At the DFT (r2SCAN) level, ordered Sn0.25Si0.25Ge0.5 (P3m1, no. 156) (-2.4% [11-20] uniaxial strain) shows a ΔE vs. the undeformed cell of 5.289 meV per atom and an applied uniaxial stress (σ > 0 for tension) of -2.830 GPa.

Measurements on Te (P3121) find a = 4.456, c = 5.928 Å (293 K, selected value from a critical compilation) and a density of 6.24 g/cm³ (hexagonal (trigonal symmetry), 298 K). At the DFT (PBE) level, trigonal Te (P3121, no. 152) shows a length of lattice vector a of 4.496 Å, a lattice parameter c of 5.943 Å and a calculated density of 6.111 g cm⁻³.

According to DFT (PBE), SnGe2SeTe2 (Imm2, no. 44) has a largest Ge–ligand distance in the first coordination shell of 3.337 Å.

At the PET-OMat-S (machine-learned potential) level, RuFe3Sn4 (R3) (remark: without LO-TO splitting) shows a top zone-centre optical mode of 234 cm⁻¹.

According to DFT (PBEsol), ordered Hf0.75Zr0.25O2 (Amm2, no. 38) (ε = +2% along [001], all other strain components zero) has a ΔE vs. the undeformed cell of 3.833 meV per atom and an applied uniaxial stress (σ > 0 for tension) of 5.894 GPa.

In the lab, unstrained BaTiO3 (cubic, Pm-3m) shows a density of 6.02 g/cm³. According to DFT (PBE), cubic BaTiO3 (Pm-3m) (+1.5% biaxial strain in the (110) plane) has a calculated density of 5.846 g cm⁻³, a mean nearest-neighbour (NN) spacing of 2.181 Å, a distance from oxygen to the closest atom in its first coordination shell of 2.016 Å, a largest O–ligand distance in the first coordination shell of 2.039 Å and a strain component in the direction normal to (110) of -0.822 %.

At the SCAN level, MnSeO4 (Cmcm, no. 63) (nonmagnetic calculation) shows a total energy relative to the ferromagnetically initialized calculation of 1344 meV per Mn atom.

At the DFT (r2SCAN) level, PtPdNi2Ge4 (Pm) (-1% biaxial strain in the (001) plane) shows a length of lattice vector a of 5.485 Å, a lattice parameter b of 3.527 Å, a lattice parameter c of 6.105 Å, a calculated density of 9.976 g cm⁻³, a mean nearest-neighbour (NN) spacing of 2.414 Å and a distance from platinum to the closest atom in its first coordination shell of 2.405 Å.

In experiments on CoS2 (Pa-3), the volume is 14.16 Å³/atom (295 K, diffraction). According to DFT (PBEsol), CoS2 (Pa-3) (spins alternating (001) planes) has a volume of 13 Å3/atom.

At the DFT (PBE) level, Mn3IrAl3Sn (P-6m2) (-1.6% biaxial strain in the (0001) plane) shows a volume of 14 Å3/atom.

According to PET-OMat-S (machine-learned potential), SnCSi (C2/m, no. 12) has a polycrystalline shear modulus in the Voigt-Reuss-Hill approximation of 67.31 GPa and a polycrystalline Young's modulus (Hill) of 166.0 GPa.

According to DFT (PBE), ordered Ba2Hf1.5Zr0.5O5S (P4mm, no. 99) (+1% equibiaxial strain in (001)) has a length of lattice vector a of 6.019 Å, a lattice parameter c of 9.291 Å, a calculated density of 6.908 g cm⁻³, a mean nearest-neighbour (NN) spacing of 2.328 Å, a distance from barium to the closest atom in its first coordination shell of 2.965 Å and a largest Ba–ligand distance in the first coordination shell of 3.018 Å.

According to GW (G0W0 from PBE), Ga2AlSbAs2 (Cm, no. 8) (+2% equibiaxial strain in (001)) has a calculated bandgap of 1.1 eV.

At the DFT (r2SCAN) level, Ag2InTaO5 (P4mm, no. 99) (at 15 GPa) shows a relative volume change of -11.14 %.

At the PBE+D3(BJ) level, InGaS2 (P-6m2) (+2.25% biaxial strain in the (0001) plane) shows a length of lattice vector a of 3.817 Å, a lattice parameter c of 15.60 Å, a calculated density of 4.195 g cm⁻³, a mean nearest-neighbour (NN) spacing of 2.466 Å, a distance from gallium to the closest atom in its first coordination shell of 2.416 Å and a largest Ga–ligand distance in the first coordination shell of 2.462 Å.

According to DFT (PBEsol), NaBa4Sb3O (I4/mcm, no. 140) has a heat of formation of -1.4 eV/atom.

At the DFT (PBEsol) level, RbCoPBr (Cc, no. 9) shows a Co-site bond length averaged over the 2 nearest neighbours of 2.120 Å.

At the DFT (PBEsol) level, MoTaSe2Te2 (P3m1, no. 156) shows an electronic density of states near the Fermi level (within about 0.2 eV) of 0.527 states/eV per atom.

At the SevenNet-0 (machine-learned potential) level, SnSiO4 (P321) shows a lowest zone-center optical phonon frequency (negative if imaginary) of -64.35 cm⁻¹.

At the DFT (r2SCAN) level, B2 PtAl (Pm-3m) (+0.75% biaxial strain in the (001) plane) shows an electronic density of states near the Fermi level (within about 0.2 eV) of 0.319 states/eV per atom, a ΔE vs. the undeformed cell of 1.065 meV per atom and an average of the two in-plane principal stresses (tension taken as positive) of 0.829 GPa.

At the optB88-vdW level, ZrO2 (Ccce, no. 68) (constrained to the TiO2 lattice) (remark: doubtful) shows a reciprocal of the direction-averaged inverse hole effective mass of 1.069 m0.

Experiment gives MnGa2O4 (Fd-3m) an ordered moment of 3.6 μB (cubic, for Mn, 4.2 K). According to HSEsol, MnGa2O4 (Fd-3m) has a calculated min. direct gap of 3.047 eV and a largest local spin magnetic moment μ_spin of 4.504 μ_B.

At the hybrid DFT (HSE06) level, CuZrTeO6 (P42nm, no. 102) shows a total magnetic moment per atom of 0.1 μB/atom.

At the DFT (r2SCAN) level, Y2O2Te (I4/mmm) (+1% biaxial strain in the (001) plane) shows a reciprocal of the direction-averaged inverse hole effective mass of 0.449 m0, a ΔE vs. the undeformed cell of 2.488 meV per atom and an average of the two in-plane principal stresses (tension taken as positive) of 2.091 GPa.

According to PBE+D3, MgZnPI (P3m1, no. 156) (at 8 GPa) has an electron band mass of 0.22 m0.

At the MACE-MPA-0 (machine-learned potential) level, SnGe (P63mc) (+1.2% uniaxial strain along [0001]) (remark: without LO-TO splitting) shows a top zone-centre optical mode of 190 cm⁻¹.

Experiment gives Pt (Fm-3m) a shear modulus of 61 GPa (fcc), a Young's modulus of 173 GPa (fcc, 293 K), a C11 of 347 GPa (cubic, single crystal, 298 K) and a C12 of 251 GPa (fcc). At the DFT (PBE) level, face-centered cubic Pt shows an electronic density of states near the Fermi level (within about 0.2 eV) of 1.901 states/eV per atom, an average band velocity magnitude at EF of 4.000 10⁵ m/s, a polycrystalline shear modulus in the Voigt-Reuss-Hill approximation of 51.41 GPa, a polycrystalline Young's modulus (Hill) of 144.1 GPa, an elastic stiffness constant C11 of 284.6 GPa and an elastic stiffness constant C12 of 222.0 GPa.

At the PET-MAD-S 1.6 (machine-learned potential) level, ZrCuGa2 (P4/nmm, no. 129) shows a lowest zone-center optical phonon frequency (negative if imaginary) of 64.32 cm⁻¹.

According to MACE-MPA-0 (machine-learned potential), ordered Ga0.25Al0.75P0.75As0.25 (Pmm2, no. 25) has a heat of formation of -0.5 eV/atom.

According to MACE-MPA-0 (machine-learned potential), ordered BaHg0.5Zn0.5O2 (P2, no. 3) (+3% equibiaxial strain in (100)) has a ΔE vs. the undeformed cell of 10.12 meV per atom and an average of the two in-plane principal stresses (tension taken as positive) of 2.783 GPa.

According to PET-OMAD-S (machine-learned potential), ordered Ta0.25Nb0.75P (Pmm2, no. 25) (remark: without LO-TO splitting) has a top zone-centre optical mode of 382 cm⁻¹.

According to DFT (r2SCAN), Pb3ZrTi2O9 (Pmm2, no. 25) (+3% equibiaxial strain in (010)) (remark: doubtful) has an electron band mass of 1.30 m0.